Simulation summary

Within DFT-r2SCAN, CaLaCoGa intermetallic (No. 216) (remark: not the ground state) is found to have a volume of 24.4 Å³ per atom. LuHOSe (No. 11) was studied in MACE-MPA-0+D3(BJ) (machine-learned potential), where its volume equals 15.3 Å³ per atom. Within HSEsol, HfZrInAl (P4mm) is found to have a volume of 19.8 Å³ per atom. Within PBEsol+D3(BJ), potassium gold phosphide (K3Au3P2) (No. 166) is found to have a volume of 24.1 Å³ per atom. Within HISS, lanthanum scandium selenide (LaScSe2) (No. 160) is found to have a volume of 24.2 Å³ per atom. Within PET-MAD-S 1.6 (machine-learned potential), sodium lithium calcium phosphide (Na2Li2CaP2) (No. 166) is found to have a volume of 19.5 Å³ per atom. calcium bismuth bromide (Ca2BiBr) (No. 166) (under uniaxial strain of -1% in the [0001] direction) was studied in PET-OMat-S (machine-learned potential), where its volume equals 33.6 Å³ per atom. Within DFT-r2SCAN, indium gallium aluminum phosphide (InGa2AlP4) (No. 115) (ε_biax = +1% in the (001) plane) is found to have a volume of 21.8 Å³ per atom. Within HSE12, lead silicide (Pb3Si5) (No. 121) is found to have a volume of 26.5 Å³ per atom. Within OFR2, FeGeN2 (No. 194) is found to have a volume of 10.1 Å³ per atom. Within DFT-PBEsol, zinc cadmium selenide (ZnCd3Se4) (No. 38) is found to have a volume of 28.0 Å³ per atom. TiTa2W5 (I4/mmm) was studied in EAM (force field), where its volume equals 16.5 Å³ per atom. potassium tantalum phosphide (KTaP2) (No. 122) was studied in WC, where its volume equals 30.3 Å³ per atom. Hf2SnS4Se2 (No. 164) was studied in rVV10, where its volume equals 24.3 Å³ per atom. WAsO4 (No. 38) was studied in DFT-PBEsol (remark: doubtful: two programs disagree under PBEsol), where its volume equals 15.7 Å³ per atom. Within DFT-PBEsol, Rb2CdSnBr6 (R3) is found to have a volume of 34.2 Å³ per atom. Within DFT-r2SCAN, cobalt lead fluoride (CoPbF6) (No. 148) is found to have a volume of 13.9 Å³ per atom. Within r²SCAN+rVV10, ZnSc2O (R3m) is found to have a volume of 15.2 Å³ per atom. BaAl2Te4 (P4/nbm) was studied in DFT (LDA), where its volume equals 32.8 Å³ per atom. In the lab, BaAl2Te4 (P4/nbm) shows a volume of 34.77 Å³/atom (diffraction). Li3Ga intermetallic (No. 225) was studied in DFT-PBEsol, where its volume equals 15.6 Å³ per atom. Within DFT-r2SCAN, Ti6RhTe2 (P-62m) is found to have a volume of 17.8 Å³ per atom. In2Ga3AlP2As4 (No. 1) was studied in DFT-HSE06, where its volume equals 23.7 Å³ per atom. Nb3Au2 intermetallic (No. 139) (ε_biax = -2.4% in the (001) plane) was studied in DFT-HSE06, where its volume equals 17.2 Å³ per atom. Measurements on unstrained Nb3Au2 (I4/mmm) find a volume of 17.34 Å³/atom (diffraction). copper cadmium gallium telluride (CuCd2GaTe4) (No. 82) was studied in DFT-HSE06, where its volume equals 31.3 Å³ per atom. lanthanum nickel carbide (LaNiC2) (No. 38) was studied in PET-OMAD-S (machine-learned potential), where its volume equals 13.6 Å³ per atom. SrCaNI (No. 166) was studied in DFT-PBEsol, where its volume equals 24.0 Å³ per atom. Within DFT-HSE06, InGa4P3As2 (No. 160) (under uniaxial strain of +0.5% in the [11-20] direction) is found to have a volume of 22.5 Å³ per atom. CaIn2SiGe (No. 12) was studied in DFT-PBEsol, where its volume equals 24.0 Å³ per atom. Within DFT-PBEsol, calcium iron fluoride (CaFeF6) (No. 148) (remark: doubtful: two programs disagree under PBEsol) is found to have a volume of 15.5 Å³ per atom. Cd4S2SeTe (No. 156) was studied in DFT-PBEsol, where its volume equals 27.8 Å³ per atom. Li2HgSnSSe3 (No. 8) was studied in PET-OMAD-S (machine-learned potential), where its volume equals 24.8 Å³ per atom. Within DFT-r2SCAN, Nb2MoCo (P4/mmm) (+3.6% uniaxial strain along [001]) is found to have a volume of 16.0 Å³ per atom.